Calculated properties

Crystal & Space group & Case & Method & Result & observed \\
\hline
VW & Cmmm, orthorhombic & under biaxial strain of -3% in the (001) plane & DFT (PBEsol) & mean density of states in a window of roughly ±0.2 eV centred on E_F 0.858 states/eV per atom; mean Fermi speed 5.137 10⁵ m/s & - \\
Zr2Ag & I4/mmm & at 1.5 GPa & DFT (r2SCAN) & mean density of states in a window of roughly ±0.2 eV centred on E_F 0.556 states/eV per atom; mean Fermi speed 4.611 10⁵ m/s & - \\
Si3CSn2 & P3m1 & +4.5% biaxial strain in the (0001) plane & AM05 & mean density of states in a window of roughly ±0.2 eV centred on E_F 0.091 states/eV per atom & - \\
Li₂Rh₄ScV & R3̄m, rhombohedral & - & DFT (PBEsol) & mean density of states in a window of roughly ±0.2 eV centred on E_F 0.603 states/eV per atom & - \\
AuInNi & P6₃/mmc, hexagonal & - & DFT (PBEsol) & mean density of states in a window of roughly ±0.2 eV centred on E_F 0.567 states/eV per atom & - \\
Rh & Fm-3m & at 15 GPa & MS2 & mean density of states in a window of roughly ±0.2 eV centred on E_F 1.105 states/eV per atom; mean Fermi speed 6.794 10⁵ m/s & - \\
Nb₂Si₄TiZr & Pmm2, orthorhombic & at 10 gigapascals & MS2 & mean density of states in a window of roughly ±0.2 eV centred on E_F 0.487 states/eV per atom & - \\
Pd3Al & Pm-3m & - & DFT (LDA) & mean density of states in a window of roughly ±0.2 eV centred on E_F 0.785 states/eV per atom; mean Fermi speed 3.617 10⁵ m/s & - \\
CuO₆Sr₂W & Fm3̄m, cubic & - & DFT (PBEsol) & mean density of states in a window of roughly ±0.2 eV centred on E_F 0.194 states/eV per atom; spin polarisation near the Fermi level -90.43 %; maximum site-projected spin moment 0.633 μ_B & CuO6Sr2W (I4/m): ordered moment = 0.57 μB (for Cu, 3 K, high-flux neutron powder diffraction) \\
Pd2Mg3 & P-3m1 & on the lattice of Pd2In3 & DFT (PBE) & mean density of states in a window of roughly ±0.2 eV centred on E_F 0.388 states/eV per atom & - \\
Al₅Co₂ & C2/m, monoclinic & under biaxial strain of +1.6% in the (100) plane & rev-vdW-DF2 & mean density of states in a window of roughly ±0.2 eV centred on E_F 0.428 states/eV per atom & - \\
ReSSe & - & sheet & PBE+SOC & mean density of states in a window of roughly ±0.2 eV centred on E_F 0.618 states/eV per atom & - \\